DFT results

With HSE06 hybrid DFT, we obtain for Cr2Mo8Ta in C2/m, monoclinic (on the lattice of TaW2Mo8) a theoretical electronic band gap of 0.00 eV. Calculations on MnN3Sr3 in P63/m, hexagonal with DFT-LDA yield a net magnetic moment μ of 0.17 Bohr magnetons per atom. With r²SCAN+D4, we obtain for Al2GaInS2Se2 in P1, triclinic (remark: doubtful: it includes the strain energy of another functional's geometry) an energy relative to the Cm ordering with 0% unlike pairs of -6.537 meV per atom. With PET-OMAD-S (machine-learned potential), we obtain for ordered Sn0.8Ge0.2Te in I4, tetragonal an elastic modulus C44 of 7.25 GPa and a ν_VRH of 0.272. With r2SCAN meta-GGA, we obtain for CuGaIrZn in I-4m2, tetragonal (-1.2% biaxial strain in the (001) plane) an out-of-plane strain normal to (001) of 1.699 %. With DFT (PBEsol), we obtain for Ag2Co2In3Sb3 in P3m1, trigonal (at 8 GPa) a DOS near EF (about ±0.2 eV) of 0.476 states/eV per atom. With DFT (PBEsol), we obtain for H6MnNaRb in F-43m, cubic (on the lattice of KNaMnH6) a maximum spin magnetic moment on a single atom of 3.039 Bohr magnetons, a magnetocrystalline anisotropy energy (positive for an easy axis) of 0.000 meV per atom, a Ku of 0.000 MJ/m³ and a mL (most magnetic element) of 0.000 Bohr magnetons. With MS-PBEl, we obtain for FeMnPdPt in Imm2, orthorhombic a DOS near EF (about ±0.4 eV) of 0.706 states/eV per atom and a maximum spin magnetic moment on a single atom of 3.841 Bohr magnetons. With PET-OMAD-S (machine-learned potential), we obtain for LaN2OTa in Fmmm, orthorhombic (+1% biaxial strain in the (100) plane) a strain energy per atom of 3.600 meV per atom and a mean in-plane stress σ∥ (positive = tensile) of 4.321 GPa. With HSE06 hybrid DFT, we obtain for CdHg3MgSe5 in Imm2, orthorhombic a theoretical min. direct gap of 0.773 eV. With DFT (PBEsol), we obtain for Cu6S5Se in C222, orthorhombic an average volume per atom of 17.3 Å³ per atom. With r²SCAN+D4, we obtain for GaBN2 in P-6m2 (at 1 GPa) an average electron effective mass of 0.56 m0. Calculations on Ni5V in Cmmm, orthorhombic with r2SCAN meta-GGA yield a DOS near EF (about ±0.2 eV) of 1.052 states/eV per atom. With MN12-SX, we obtain for C40H24S2 in P-1, triclinic (at 1 GPa) a theoretical min. direct gap of 1.119 eV. Experiment gives C40H24S2 (P-1) an optical gap of 1.81 eV (film, UV-vis absorption onset). With r²SCAN-L, we obtain for As2CrSe6 in R3, rhombohedral (+1.6% biaxial strain in the (0001) plane) a theoretical electronic band gap of 0.00 eV. Calculations on HfSe4Sn in P-1, triclinic (P-1 order with 67% unlike pairs) with r²SCAN+D3(BJ) yield an average volume per atom of 26.4 Å³ per atom. Calculations on Mo2Te6W in P-6m2, hexagonal with vdW-DF3-opt1 yield an average volume per atom of 26.2 Å³ per atom. With r2SCAN meta-GGA, we obtain for O4Pb3 in P42/mbc, tetragonal (+2% biaxial strain in the (100) plane, other dimensions held) an average electron effective mass of 0.41 m0. With r2SCAN meta-GGA, we obtain for Al3PdRh2Zr3 in P-62m, hexagonal an average volume per atom of 17.3 Å³ per atom. Calculations on α-F2Kr in I4/mmm, tetragonal (at 1.5 GPa) with r²SCAN+D3(BJ) yield an average volume per atom of 16.6 Å³ per atom. With r²SCAN+D3(BJ), we obtain for O4PtSn in Cmmm, orthorhombic (remark: doubtful: the gap is so narrow that the bands may be inverted) a mh* (harmonic average over directions) of 1.524 m0. With WC, we obtain for As2Cd2PSbSi2 in C2, monoclinic a theoretical electronic band gap of 0.49 eV. With DFT (PBEsol), we obtain for Pd5NiGe4 in Pm a ΔEf of -0.44 eV per atom. With r2SCAN meta-GGA, we obtain for AgCr3Se8 in C2/m, monoclinic (spins alternating (010) planes) a net magnetic moment μ of 0.00 Bohr magnetons per atom. Calculations on Cu3Nb4 in P6/mmm, hexagonal with DFT-LDA yield a DOS near EF (about ±0.2 eV) of 0.887 states/eV per atom. Calculations on Li2MgC2O6 in R-3 with DFT (PBEsol) yield a ΔEf of -2.04 eV per atom. Calculations on Al4CoU in P-62m, hexagonal (+3% uniaxial strain along [0001]) with r2SCAN meta-GGA (remark: doubtful) yield a theoretical electronic band gap of 0.00 eV. With r2SCAN meta-GGA, we obtain for AlSc2Si2 in Immm, orthorhombic a DOS near EF (about ±0.2 eV) of 0.460 states/eV per atom, an isotropic shear modulus μ (Hill approximation) of 71.94 GPa, a Young's modulus E in the Hill approximation of 176.1 GPa, a ν_VRH of 0.224, an isotropic aggregate VP of 7.843 km s⁻¹ and a S-wave velocity of the polycrystalline material of 4.679 km s⁻¹. Calculations on Si6CSn4Ge in P1 (-0.5% biaxial strain in the (010) plane) with r2SCAN meta-GGA yield a maximum first-shell bond length around tin of 2.646 angstrom and an out-of-plane strain normal to (010) of 0.246 %. Calculations on Ir3Co in I4/mmm (+2% uniaxial strain along [001], other dimensions held) with DFT (PBEsol) (remark: doubtful) yield a magnetocrystalline anisotropy energy (positive for an easy axis) of -0.586 meV per atom and a Ku of -6.972 MJ/m³. Calculations on Ti2IrRh5 in I4/mmm with HSE06 hybrid DFT yield a theoretical electronic band gap of 0.00 eV. Calculations on ordered MoS0.5Se1.5 in Cm, monoclinic with r²SCAN+D3(BJ) yield an energy per atom referenced to the P21/m atomic arrangement of 3.617 meV per atom.